Ag2GeO3 in Pmmn | DFT (PBEsol) | average volume per atom 13.5 Å³ per atom
NaNbS2 in P63/mmc | PET-MAD-S 1.6 (machine-learned potential) | average volume per atom 17.9 Å³ per atom [expt.: volume 17.81 Å³/atom (diffraction)]